We ran hybrid DFT (HSE06) on a (11-20)-oriented Al2 C2 Mn1 Mo3 surface (P3m1) (5.9 Å thick) (remark: doubtful) and found that its electron work function is 4.00 eV. In the lab, bulk YB2 (P6/mmm) shows a band gap of 0 eV (metallic, no gap). We ran r2SCAN+D3(BJ) on a (10-11)-oriented AlB2-type YB2 surface (P6/mmm) (11.4 Å thick) and found that its theoretical bandgap energy is 0.00 eV. We ran r2SCAN+rVV10 on a (100)-oriented Pd3 Zr1 surface (I4/mmm) (4.0 Å thick) and found that its theoretical bandgap energy is 0.00 eV. When the (11-20) surface of Hf3TiP4 (P3m1) (3.6 Å film) is calculated with hybrid DFT (HSE06), the electron work function is 4.61 eV. We ran PET-OMat-S (machine-learned potential) on Cu4 Pt5 W1 (P4/mmm) and found that its Hill-averaged shear modulus GH is 69.85 GPa, its E_VRH is 187.3 GPa, its elastic tensor component C11 is 319.3 GPa, its elastic tensor component C12 is 120.2 GPa, its elastic tensor component C13 is 171.8 GPa and its elastic tensor component C33 is 216.3 GPa. When Pb3 S4 Se1 Sn2 (C2) is calculated with DFT (r2SCAN), the unit cell dimension a is 7.296 Å, the lattice constant b is 21.05 Å and the c lattice constant is 4.214 Å. As measured, NbSe2 (P-6m2) has a volume of 22.24 Å³/atom (diffraction). We ran rVV10 on 1T-NbSe2 and found that its mean atomic volume is 22.7 Å³ per atom. When the (010) surface of AuGaS2 (Cc) (8.4 Å film) is calculated with DFT (r2SCAN), the electron affinity (EA) is 3.96 eV. When Br1 H1 K2 S1 (P21/m) is calculated with hybrid DFT (HSE06), the mean atomic volume is 29.1 Å³ per atom. When a (010)-oriented Cu1 Ge4 La2 Pt1 surface (Amm2) (10.9 Å thick) is calculated with r2SCAN+SOC, the electron work function is 3.82 eV. When a (100)-oriented Ag1 O2 Rb1 surface (Cmcm) (11.6 Å thick) is calculated with hybrid DFT (HSE06), the mean nearest-neighbour distance is 2.175 Å, the film thickness measured between the outermost atomic centers is 9.364 Å and the separation of the closest pair of atoms is 1.979 Å. We ran SG4 on Ta2Mo3S5Se5 (Cm) and found that its density of states N(E) averaged over approximately EF ± 0.4 eV is 0.402 states/eV per atom. We ran DFT-PBEsol on the neutral point defect V(Ga) (5-fold site) in Ga2 Ir1 La1 Pd1 (P4/nmm) (30-atom host supercell) and found that its density of states N(E) averaged over approximately EF ± 0.4 eV is 0.634 states/eV per atom. We ran PET-OMat-S (machine-learned potential) on Al3 Cu3 Pt4 (P3m1) and found that its elastic tensor component C44 is 19.81 GPa, its Poisson's ratio (Voigt–Reuss–Hill average) is 0.409, its polycrystalline longitudinal elastic wave velocity vl is 4.114 km/s, its transverse sound velocity vt of the polycrystalline aggregate is 1.617 km/s and its elastic-constant Debye temperature TD is 217.3 K. We ran optB86b-vdW on B1 Mg1 Rh3 (C2) and found that its density of states N(E) averaged over approximately EF ± 0.4 eV is 0.657 states/eV per atom. When Cu2 S1 Te1 (P21) is calculated with DFT-PBEsol, the mean atomic volume is 19.7 Å³ per atom. When the neutral point defect V(Ba) in Ba1 Mg2 P2 (I4/mmm) (45-atom host supercell) is calculated with r2SCAN+SOC, the theoretical largest energy gap near the Fermi level is 1.144 eV and the theoretical E_gap (HOMO-LUMO) is 0.000 eV. When C1 Ti3 (Immm) is calculated with hybrid DFT (HSE06), the density of states N(E) averaged over approximately EF ± 0.2 eV is 0.613 states/eV per atom and the avg. Fermi velocity vF is 3.505 10⁵ m/s. We ran DFT (r2SCAN) on the point defect Na(Ca) (site 2 of 3) in Ag3 Ca2 Mg1 (P-3m1) (on 1 of 12 sublattice sites) and found that its density of states N(E) averaged over approximately EF ± 0.4 eV is 0.478 states/eV per atom. When Cd1 Pb4 S5 (Immm) is calculated with DFT-PBEsol, the incompressibility is 62 GPa. When a (001)-oriented film of Mo1 Ta3 (≈11-Å-thick layer, film plane {332} in the underlying cubic frame, outermost Ta exchanged for Hf) is calculated with DFT (LDA), the density of states N(E) averaged over approximately EF ± 0.2 eV is 1.000 states/eV per atom. We ran MACE-MPA-0+D3(BJ) (machine-learned potential) on La1 O3 Y1 (P-6m2) and found that its mean atomic volume is 20.7 Å³ per atom. When a (100) film of YNi2Sb2 (about 9 Å thick (on the ordered crystal's own axes), with Fe for the outermost Ni) is calculated with DFT-PBEsol, the theoretical bandgap energy is 0.00 eV. We ran DFT (r2SCAN) on a (010)-oriented Cr1 La1 O1 Se2 surface (C2/m) (3.9 Å thick) (remark: doubtful) and found that its highest spin magnetic moment among all atomic sites is 2.847 Bohr magnetons. When Al4 Cu3 La2 Pd1 (P-4m2) is calculated with DFT-PBEsol, the density of states N(E) averaged over approximately EF ± 0.4 eV is 0.662 states/eV per atom. When the point defect Pt(Rh) (4-fold site) in Al4 Cu1 La2 Rh3 (P-4m2) (on 1 of 12 sublattice sites) is calculated with hybrid DFT (HSE06), the density of states N(E) averaged over approximately EF ± 0.4 eV is 0.595 states/eV per atom. When the point defect Zn(Ga) in Ca6 Ga1 Mg1 (C2/m) (on 1 of 4 sublattice sites) is calculated with DFT (r2SCAN), the density of states N(E) averaged over approximately EF ± 0.4 eV is 0.823 states/eV per atom. When Fe2 Mn5 Ni3 (P4/mmm) is calculated with DFT (r2SCAN) (remark: doubtful: it relaxed to a cell whose proportions differ from the given one's by over 8%), the min. optical phonon freq. at Γ (imag. as negative) is 78.69 cm-1. Measurements on TaSe2 (P63/mmc) find a volume of 21.58 Å³/atom (diffraction). We ran rev-vdW-DF2 on 3R-TaSe2 and found that its mean atomic volume is 22.0 Å³ per atom. When Mg2Al3B10 (P6/mmm) is calculated with SCAN+rVV10, the density of states N(E) averaged over approximately EF ± 0.4 eV is 0.088 states/eV per atom. When the point defect P(S) (site 3 of 3) in Cd1 Hg2 S3 (Cc) (on 1 of 18 sublattice sites) is calculated with WC (remark: doubtful: it includes the strain energy of another functional's geometry), the energy of substitution is 1.64 eV. When a (110)-oriented As1 Cu4 surface (I4/m) (8.2 Å thick) is calculated with DFT (r2SCAN), the mean nearest-neighbour distance is 2.489 Å, the film thickness measured between the outermost atomic centers is 6.846 Å and the separation of the closest pair of atoms is 2.451 Å.